antifluorite Mg2Si, -3% uniaxial strain along [001] by WC -> volume per atom 21.1 Å3/atom; vs experimental value: unstrained Mg2Si (Fm-3m): volume 21.34 Å³/atom (diffraction)
NaZnAs (space group P4/nmm, #129) by GGA-PBEsol -> modulus of rigidity (Hill average) 23.66 GPa, Young's modulus E in the Hill approximation 59.90 GPa, stiffness matrix element C11 101.4 GPa, stiffness matrix element C12 15.64 GPa, stiffness matrix element C13 21.67 GPa
3R-CaSi2 (space group R-3m, #166) by GGA-PBEsol -> N(E) within ~0.2 eV of EF 0.251 states/eV per atom, average electron speed at the Fermi level 4.099 10⁵ m/s, direction-averaged Drude plasma frequency 2.457 eV, free-carrier plasma energy in the ab plane 2.181 eV, c-axis Drude plasma frequency 2.932 eV, directionally averaged resistivity–mean free path product 36.72 10⁻¹⁶ Ω m²
villiaumite (NaF) by PBE+D3 -> volume per atom 12.6 Å3/atom; vs experimental value: volume 12.44 Å³/atom (303 K, diffraction)
w-AlN, -1.5% uniaxial strain along [11-20] by PET-OMAD-S (machine-learned potential) -> volume per atom 10.4 Å3/atom; vs experimental value: unstrained AlN (P63mc): volume 10.43 Å³/atom (diffraction)
CuAu-ordered Ga2AsP (space group P-4m2, #115) by GGA-PBEsol -> density 4.776 g/cm³, average nearest-neighbor distance ⟨dNN⟩ 2.387 angstrom, avg. distance from As to its 4 NNs 2.431 angstrom, avg. distance from P to its 4 NNs 2.373 angstrom
calcite-type MgCO3 by r²SCAN -> formation energy per atom -2.25 eV per atom; vs experimental value: formation enthalpy -1095.8 kJ/mol (magnesite, 298.15 K)
HfNiGe (space group F-43m, #216) by GGA-PBEsol -> modulus of rigidity (Hill average) 90.56 GPa, Young's modulus E in the Hill approximation 228.3 GPa, stiffness matrix element C11 273.9 GPa, stiffness matrix element C12 101.4 GPa, stiffness matrix element C44 93.54 GPa, maximum phonon frequency at Γ (simulation cell) 252.2 cm-1
alpha-LiAlO2, +3.38% shear strain between [0001] and [1-100] by PET-MAD-S 1.6 (machine-learned potential) -> strain energy 2.142 meV per atom, shear component of the stress tensor 2.606 GPa
Na2In (space group I4/mcm, #140) by GGA-PBEsol (remark: doubtful) -> N(E) within ~0.2 eV of EF 0.403 states/eV per atom
KCuTe (space group P4/nmm, #129) by LDA -> volume per atom 25.0 Å3/atom; vs experimental value: KCuTe (P63/mmc): volume 28.57 Å³/atom (diffraction)
GaAlN2 (space group P3m1, #156), +2.4% biaxial strain in the (0001) plane by GGA-PBEsol -> hole eff. mass (directional harmonic avg.) 0.649 m_e, modulus of rigidity (Hill average) 109.2 GPa, Young's modulus E in the Hill approximation 269.1 GPa, stiffness matrix element C11 320.7 GPa, stiffness matrix element C12 98.20 GPa